Computed values

PET-OMAD-S (machine-learned potential) run on HfMoN2 (P-6m2) (remark: without LO-TO splitting) finished: highest Γ-point phonon frequency = 577 cm^-1
PET-OMat-S (machine-learned potential) run on ordered PdGe₀.₅Si₀.₅ (No. 31) (remark: without LO-TO splitting) finished: highest Γ-point phonon frequency = 348 cm^-1
SevenNet-0 (machine-learned potential) run on Zr3CN2 (P-3m1) (remark: without LO-TO splitting) finished: highest Γ-point phonon frequency = 530 cm^-1
PET-OMAD-S (machine-learned potential) run on Sn2SiGe3 (P3m1) (remark: without LO-TO splitting) finished: highest Γ-point phonon frequency = 336 cm^-1
PBEsol run on RbZrFeAs2 (I-4m2) (remark: without LO-TO splitting) finished: highest Γ-point phonon frequency = 279 cm^-1
PBEsol run on Al₂CuCo (No. 123) (remark: without LO-TO splitting) finished: highest Γ-point phonon frequency = 362 cm^-1
PET-OMat-S (machine-learned potential) run on VHfO₄ (No. 7) (remark: without LO-TO splitting) finished: highest Γ-point phonon frequency = 733 cm^-1
PET-OMat-S+D3(BJ) (machine-learned potential) run on PtS₂ (No. 164) (remark: without LO-TO splitting) finished: highest Γ-point phonon frequency = 340 cm^-1; vs experiment: PtS2 (P-3m1): highest zone-centre phonon 343 cm⁻¹ (film, Raman)
PBEsol run on SnSiO4 (Pc) (remark: without LO-TO splitting) finished: highest Γ-point phonon frequency = 1037 cm^-1
LDA run on TiWO₄ (No. 119) (remark: without LO-TO splitting) finished: highest Γ-point phonon frequency = 682 cm^-1
PBEsol run on RuAsP (No. 31) (remark: without LO-TO splitting) finished: highest Γ-point phonon frequency = 460 cm^-1
PBEsol run on ScCu2N2Cl (P-6m2) (remark: without LO-TO splitting) finished: highest Γ-point phonon frequency = 409 cm^-1
PBE run on ordered InP₀.₅Sb₀.₅ (No. 166) (remark: without LO-TO splitting) finished: highest Γ-point phonon frequency = 166 cm^-1
PBE run on Ni2GeSi (Pmc21) (remark: without LO-TO splitting) finished: highest Γ-point phonon frequency = 366 cm^-1
LDA run on GeSb₂STe₃ (No. 160) (remark: without LO-TO splitting) finished: highest Γ-point phonon frequency = 218 cm^-1
PBE run on Sc₅YN₆ (No. 12) (remark: without LO-TO splitting) finished: highest Γ-point phonon frequency = 630 cm^-1
PET-MAD-S 1.6 (machine-learned potential) run on Sc5InN6 (C2/m) (remark: without LO-TO splitting) finished: highest Γ-point phonon frequency = 628 cm^-1
Stillinger-Weber (force field) run on Hg5S2Se2Te (Imm2) (remark: without LO-TO splitting) finished: highest Γ-point phonon frequency = 339 cm^-1
EAM (force field) run on CoNi2Cu3 (Pmmm) (remark: without LO-TO splitting) finished: highest Γ-point phonon frequency = 301 cm^-1
PBEsol run on CoMoTa₂ (No. 225) (remark: without LO-TO splitting) finished: highest Γ-point phonon frequency = 240 cm^-1
PBEsol run on TlCsClI (No. 99) (remark: without LO-TO splitting) finished: highest Γ-point phonon frequency = 125 cm^-1
r2SCAN run on NbSiC2 (R3m) (remark: without LO-TO splitting) finished: highest Γ-point phonon frequency = 710 cm^-1
PET-OMAD-S (machine-learned potential) run on ZrSiC2 (R3m) (remark: without LO-TO splitting) finished: highest Γ-point phonon frequency = 756 cm^-1
MACE-MPA-0+D3(BJ) (machine-learned potential) run on W₄S₃O₅ (No. 8) (remark: without LO-TO splitting) finished: highest Γ-point phonon frequency = 573 cm^-1